r²SCAN+U predicts that Mn1 Ni4 O5 (#87) has an atomic volume of 9.5 Å^3/atom.
vdW-DF-cx gives Ag2 Se4 W1 (#121) an atomic volume of 25.9 Å^3/atom.
r2SCAN predicts that Ba3 I4 Pt1 (#176) has a r2SCAN-calculated ε_inf of 6.65.
r²SCAN+rVV10 predicts that Ni4 P2 Zr1 (#136) has a theoretical density of 7.71 g/cm3, an energy relative to competing phases of -21 meV atom⁻¹, a cohesive energy of the solid of 5.54 eV per atom and a density of states at the Fermi level of 0.82 per eV per atom.
As measured, ZrSi (phase not stated) has a density of 5.56 g/cm³ (X-ray). PBE predicts that ZrSi (Fm-3m) has a theoretical density of 5.04 g/cm3, an energy relative to competing phases of 242 meV atom⁻¹, a cohesive energy of the solid of 6.08 eV per atom and a density of states at the Fermi level of 0.24 per eV per atom.
In experiments on Bi2Se3 (R-3m), the volume is 28.38 Å³/atom (diffraction). r²SCAN+rVV10 predicts that bismuth selenide (Bi2Se3) (#167) has an atomic volume of 30.9 Å^3/atom.
r2SCAN predicts that Pd1 Sr2 (#225) has an atomic volume of 34.5 Å^3/atom.
r2SCAN gives In1 Pb2 Pt2 (#194) a formation energy per atom of -0.35 eV per atom.
r2SCAN predicts that Bi1 F6 Mg1 (#148) has a formation energy per atom of -2.77 eV per atom.
r2SCAN predicts that ThTi2N4 (Pm) has a formation energy per atom of -1.57 eV per atom.
an optimally tuned hybrid with spin-orbit coupling gives As7 Li1 Rb2 (#146) a computed E_g of 2.71 eV.
r2SCAN gives Cu1 Mg1 P1 (#62) a theoretical density of 4.48 g/cm3, an energy relative to competing phases of -13 meV atom⁻¹ and a cohesive energy of the solid of 3.51 eV per atom.
r²SCAN+rVV10 gives Bi1 Mn2 N1 U1 (#11) an atomic volume of 18.8 Å^3/atom.
a learned potential, on a structure that the potential relaxed and DFT didn't gives Mn1 Pb1 Ru2 (#225) a mean atomic volume of the structure optimised with a machine-learned potential and not with DFT of 15.45 Å^3/atom, an E_f (MLIP energy and geometry, not DFT-relaxed) of 0.161 eV per atom and a MLP-predicted formation energy with respect to competing phases for a structure relaxed by the MLP only, without DFT of 188 meV atom⁻¹.
HSE06 predicts that cesium lead iodide (CsPbI3) (#148) has a computed E_g of 3.75 eV.
PBEsol+U+V (U and V by linear response) predicts that Ca1 O3 Re1 (#62) (element: Re) has a largest atomic magnetic moment from PBEsol+U+V of 1.34 μB.